Within r2SCAN+rVV10, monoclinic mercury tungsten molybdenum selenide (Hg3W4Mo2Se12) (space group C2/m) (temperature: 300) is found to have a lattice thermal conductivity along c at 300 K by the Boltzmann equation in r2SCAN of 0.20 W/(m K). tetragonal gallium telluride (Ga2Te5) (space group P4/nnc) (temperature: 300) was studied in r2SCAN+rVV10, where its lattice thermal conductivity along c at 300 K by the Boltzmann equation in r2SCAN equals 1.88 W/(m K). Within DFT (r2SCAN), greenockite (CdS) (temperature: 300) is found to have a lattice thermal conductivity along c at 300 K by the Boltzmann equation in r2SCAN of 14.25 W/(m K). As measured, it has a thermal conductivity of 16 W/(m K) (greenockite, along c). Within DFT (r2SCAN), zircon-type BO4Ta (temperature: 300, grain: 1000) is found to have a lattice thermal conductivity along c at 300 K by the Boltzmann equation in r2SCAN of 52.11 W/(m K). Within r2SCAN+rVV10, tetragonal Be2SiTe4 (space group I-4) (temperature: 300) is found to have a lattice thermal conductivity along c at 300 K by the Boltzmann equation in r2SCAN of 10.08 W/(m K). Ag2InGaTe2Se2 (space group C2) (temperature: 300) was studied in DFT (r2SCAN), where its lattice thermal conductivity along c at 300 K by the Boltzmann equation in r2SCAN equals 0.73 W/(m K). Within r2SCAN+rVV10, ScAsSe3 (space group R3m) (temperature: 300) is found to have a lattice thermal conductivity along c at 300 K by the Boltzmann equation in r2SCAN of 0.91 W/(m K). orthorhombic thorium osmium phosphide (ThOs2P2) (space group Pnma) (temperature: 300) was studied in DFT (r2SCAN), where its lattice thermal conductivity along c at 300 K by the Boltzmann equation in r2SCAN equals 8.53 W/(m K). Within DFT (r2SCAN), AuSi3C4As (space group P3m1) (temperature: 300) is found to have a lattice thermal conductivity along c at 300 K by the Boltzmann equation in r2SCAN of 43.85 W/(m K). trigonal Ga6In3N2O12Sc (space group P3m1) (temperature: 300) was studied in DFT (r2SCAN), where its lattice thermal conductivity along c at 300 K by the Boltzmann equation in r2SCAN equals 11.32 W/(m K). Within DFT (r2SCAN), chalcopyrite CuGaTe2 (temperature: 300) is found to have a lattice thermal conductivity along c at 300 K by the Boltzmann equation in r2SCAN of 11.84 W/(m K). In the lab, it shows a thermal conductivity of 5.5 W/(m K) (polycrystal, 97% dense, 300 K, absolute steady-state method). triclinic GaN6P3 (space group P1) (temperature: 300) was studied in DFT (r2SCAN), where its lattice thermal conductivity along c at 300 K by the Boltzmann equation in r2SCAN equals 53.13 W/(m K). Within DFT (r2SCAN), tetragonal zinc aluminum tantalum nitride (Zn2AlTaN4) (space group I-4) (temperature: 300) is found to have a lattice thermal conductivity along c at 300 K by the Boltzmann equation in r2SCAN of 47.80 W/(m K). orthorhombic AsLaSe (space group Pnma) (temperature: 300) was studied in r2SCAN+rVV10, where its lattice thermal conductivity along c at 300 K by the Boltzmann equation in r2SCAN equals 3.07 W/(m K). Within DFT (r2SCAN), FeGa3 (space group P42/mnm) (temperature: 300) is found to have a lattice thermal conductivity along c at 300 K by the Boltzmann equation in r2SCAN of 5.87 W/(m K). As measured, FeGa3 (P42/mnm) has a thermal conductivity of 3.2 W/(m K) (300 K, less the electrons' part, lattice part). monoclinic HNOSn (space group C2/m) (temperature: 300) was studied in r2SCAN+rVV10, where its lattice thermal conductivity along c at 300 K by the Boltzmann equation in r2SCAN equals 50.07 W/(m K).